SrTlO6I in P312
functional: MS2
mean electron effective mass: 0.42 electron masses

Au₂CsAs in Cmcm
functional: DFT-r2SCAN
lattice constant a: 4.755 Å
lattice constant b: 14.80 Å
lattice constant c: 7.608 Å
density: 7.465 g/cm³
mean distance to the nearest neighbour: 2.758 Å

C₁₂H₈AgN₅O₃ in C2, external pressure of 4.5 GPa
functional: r2SCAN+D3(BJ)
mean electron effective mass: 1.76 electron masses

CuCo₅MoTa in P4/mmm
functional: DFT-r2SCAN
density: 11.29 g/cm³
mean distance to the nearest neighbour: 2.513 Å
lattice constant a: 3.669 Å
lattice constant c: 6.938 Å
mean distance from the Cu site to its 12 nearest neighbours: 2.564 Å

C8H18N2S4 in C2/m
functional: r2SCAN+D3(BJ)
formation energy: -0.16 eV per atom

GaSr₂Se₄ in P2₁/c
functional: DFT-PBEsol
density: 4.980 g/cm³
mean distance to the nearest neighbour: 2.586 Å
lattice constant a: 12.66 Å
lattice constant b: 6.117 Å
lattice constant c: 19.94 Å
β of the conventional cell: 104.4 °

C₄H₈N₂O₂Se in P1̄, under biaxial strain of +1% in the (010) plane
functional: rVV10
volume: 9.7 Å³ per atom

HgTe in Pnma
functional: r2SCAN+D3(BJ)
shear modulus (Hill average): 9.01 GPa
Young's modulus (Hill average): 23.60 GPa
Poisson's ratio (Hill average): 0.310
longitudinal speed of sound in a polycrystal: 2.002 km/s
transverse speed of sound in a polycrystal: 1.050 km/s
experiment: HgTe (F-43m): shear modulus 14.6 GPa (290 K, Hill average from single-crystal stiffnesses), Young's modulus 39.4 GPa (290 K, Hill average from single-crystal stiffnesses), Poisson's ratio 0.344 (isotropic average of measured elastic constants), longitudinal speed of sound 2.76 km/s (298 K)

La6SiC2I6 in C2/m
functional: HSE06+D3(BJ)
computed band gap: 0.88 eV

scandium sesquiselenide (Sc₂Se₃) in Immm
functional: r2SCAN+SOC
computed band gap: 0.80 eV
experiment: Sc2Se3 (Fddd): band gap 2.13 eV

C14 Co₂Ta, under biaxial strain of +1.2% in the (101̄0) plane
functional: DFT-r2SCAN
lattice constant c: 7.799 Å
density: 13.20 g/cm³
mean distance to the nearest neighbour: 2.479 Å
shortest distance from Co to its first shell of neighbours: 2.338 Å
longest distance from Co to its first shell of neighbours: 2.387 Å
strain normal to the (10-10) plane: -0.901 %
experiment: unstrained Co2Ta (α, MgZn2 type, P63/mmc): a = 4.797, c = 7.827 Å (X-ray diffraction), density 12.73 g/cm³ (X-ray density, X-ray diffraction)

ZrTlAg₃S₄ in P4̄3m, under biaxial strain of +0.5% in the (001) plane
functional: LAK
remark: doubtful
mean electron effective mass: 0.70 electron masses

Ni₄Pd₂Fe₃Mn₃ in P2/m
functional: OFR2
density of states within about 0.4 eV of the Fermi level: 0.683 states/eV per atom
spin polarisation near the Fermi level: -36.97 %
largest spin moment on one atom: 3.574 μB

LuBaTe₂H in P4/mmm, cell parameters taken from BaLuTe₂F
functional: DFT-HSE06
remark: doubtful: the differences between the cells may be largely numerical noise or rounding
elastic constant C11: 96.53 GPa
elastic constant C12: 21.75 GPa
elastic constant C13: 7.78 GPa

CaSnN2 in Pmmn, on the lattice of CaTiN2
functional: HLE17
computed smallest direct gap: 1.548 eV
experiment: unstrained CaSnN2 (R-3m): band gap 2.3 eV (UV-vis diffuse reflectance)

Hg2Zn3Se5 in R3m
functional: DFT-PBEsol
formation energy: -0.45 eV per atom

SrCaY4O8 in Amm2, +2.4% biaxial strain in the (001) plane, other dimensions held
functional: DD-r2SCANH
computed band gap: 5.83 eV

In₄B₃As₇ in R3m
functional: PET-OMAD-S (machine-learned potential)
remark: without LO-TO splitting
highest zone-center phonon frequency: 610 cm⁻¹

Al₅InAs₃Sb₃ in P3m1
functional: SOGGA11-X
computed band gap: 2.65 eV

W3FeS4 in P-1
functional: HSE12s
net magnetic moment: 0.50 μB per atom

V3IrRh in Cmcm
functional: optPBE-vdW
remark: doubtful: it includes the strain energy of another functional's geometry
energy relative to the Cmmm order: -0.374 meV/atom

CoRu₃WSi₅ in P4mm
functional: DFT-r2SCAN
lattice constant a: 2.911 Å
lattice constant c: 14.51 Å
density: 9.265 g/cm³
mean distance to the nearest neighbour: 2.501 Å
shortest distance from Ru to its first shell of neighbours: 2.516 Å
longest distance from Ru to its first shell of neighbours: 3.063 Å

Ti₃Hf₃CN₂ in P31m
functional: DFT-r2SCAN
volume: 14.3 Å³ per atom

Au₄CoY₅ in P4/mmm
functional: DFT-r2SCAN
net magnetic moment: 0.09 μB per atom